Computed values

According to PET-OMAD-S (machine-learned potential), SnPb$_{3}$SeTe$_{2}$S (space group Pmm2, #25) (biaxially strained by +0.8% in the (001) plane) has an atomic volume of 30.1 Å^3/atom.
According to PBEsol, tetragonal Co2GdGe2 (space group I4/mmm) has an atomic volume of 15.4 Å^3/atom.
According to rVV10, C$_{18}$H$_{12}$N$_{4}$ (space group P$\bar{1}$, #2) (at 2 GPa) has an atomic volume of 9.4 Å^3/atom. In experiments on C18H12N4 (P-1) at ambient pressure, the volume is 11.19 Å³/atom (295 K, diffraction).
According to TM, Al$_{4}$Pt$_{3}$Ru (space group P4/mmm, #123) has an atomic volume of 13.9 Å^3/atom.
According to rev-vdW-DF2, In2S3 (space group Pnma) has an atomic volume of 25.5 Å^3/atom. As measured, In2S3 (R-3c) has a volume of 21.83 Å³/atom (diffraction).
At the MACE-MPA-0 (machine-learned potential) level, Co$_{2}$ZrEr (space group Fm$\bar{3}$m, #225) shows an atomic volume of 17.2 Å^3/atom.
According to PBEsol, CuPd$_{9}$Fe$_{2}$ (space group P4/mmm, #123) has an atomic volume of 14.0 Å^3/atom.
According to HSE06, GaZn$_{3}$Ni$_{4}$Mn$_{4}$Nb$_{4}$ (space group P$\bar{4}$3m, #215) has an atomic volume of 13.1 Å^3/atom.
At the r²SCAN level, CoTaTi (space group Fmmm, #69) (biaxially strained by +3% in the (010) plane) shows an atomic volume of 15.3 Å^3/atom.
At the MACE-MPA-0 (machine-learned potential) level, NbAs (space group I4$_{1}$md, #109) shows an atomic volume of 17.5 Å^3/atom. In experiments on it, the volume is 17.39 Å³/atom (diffraction).
According to optB88-vdW, Hf$_{3}$Ge$_{2}$ (space group P4/mbm, #127) (biaxially strained by -3.6% in the (001) plane) has an atomic volume of 18.3 Å^3/atom.
At the PET-MAD-S 1.6 (machine-learned potential) level, W$_{7}$Ta (space group C2/m, #12) shows an atomic volume of 16.2 Å^3/atom.
According to SevenNet-l3i5+D3(BJ) (machine-learned potential), β-KrF$_{2}$ (at 3 GPa) has an atomic volume of 18.4 Å^3/atom.
At the HSE06+D3(BJ) level, SbS$_{2}$H (space group R3m, #160) shows an atomic volume of 15.0 Å^3/atom.
According to rev-vdW-DF2, TaZr$_{2}$HfSe$_{8}$ (space group P2/m, #10) (ε_[100] = +1.6%, uniaxial) has an atomic volume of 24.3 Å^3/atom.
At the PET-OMat-S (machine-learned potential) level, ZrSnO$_{3}$ (space group Amm2, #38) (biaxially strained by +0.5% in the (010) plane) shows an atomic volume of 15.0 Å^3/atom.
According to PET-OMAD-S (machine-learned potential), Al$_{5}$AgCu$_{4}$ (space group P4/mmm, #123) (ε_[110] = +2.4%, uniaxial) has an atomic volume of 13.7 Å^3/atom.
At the PBEsol level, Ge$_{10}$SiC (space group Cm, #8) (at 4 GPa) shows an atomic volume of 19.5 Å^3/atom.
At the rev-vdW-DF2 level, Sn$_{2}$TiS$_{2}$Se$_{4}$ (space group P3m1, #156) (at 3 GPa) shows an atomic volume of 22.0 Å^3/atom.
At the MACE-MPA-0 (machine-learned potential) level, Mg2NiGaO6 (space group R3) shows an atomic volume of 10.0 Å^3/atom.
At the PBEsol level, Cd$_{12}$Mo (space group Im$\bar{3}$, #204) shows an atomic volume of 20.6 Å^3/atom.
According to LDA, TlNi$_{5}$As (space group P4/mmm, #123) has an atomic volume of 12.5 Å^3/atom.
According to r²SCAN, Pd$_{4}$Mo$_{4}$VTi$_{3}$ (space group Pmm2, #25) has an atomic volume of 15.2 Å^3/atom.
At the PET-OMat-S (machine-learned potential) level, Hf$_{2}$Te (space group C2/m, #12) (biaxially strained by +2% in the (001) plane) shows an atomic volume of 24.8 Å^3/atom.
According to HSE06+D3(BJ), 3R-Ta$_{2}$CS$_{2}$ (biaxially strained by +2% in the (0001) plane) has an atomic volume of 15.4 Å^3/atom.
According to HISS, Fe5Ni4Si3 (space group Imm2) has an atomic volume of 11.4 Å^3/atom.
According to PET-OMat-S (machine-learned potential), La$_{2}$SiO$_{5}$ (space group C2/c, #15) (biaxially strained by +3% in the (001) plane) has an atomic volume of 17.2 Å^3/atom.
At the PBEsol level, Hf$_{3}$MoSc$_{3}$N$_{8}$ (space group R$\bar{3}$m, #166) shows an atomic volume of 11.6 Å^3/atom.
According to rVV10, C$_{6}$H$_{4}$BrAsO$_{2}$ (space group P1, #1) (at 2 GPa) has an atomic volume of 12.0 Å^3/atom.
At the PBEsol level, Cu$_{5}$Ni$_{3}$ (space group P4mm, #99) shows an atomic volume of 11.0 Å^3/atom.
According to CHGNet 0.3.0 (machine-learned potential), ordered NbMo$_{2.5}$W$_{2.5}$ (space group P2/c, #13) (biaxially strained by +1% in the (001) plane) has an atomic volume of 16.5 Å^3/atom.
At the PET-OMat-S (machine-learned potential) level, IrNiCu3Al5 (space group Cm) shows an atomic volume of 14.0 Å^3/atom.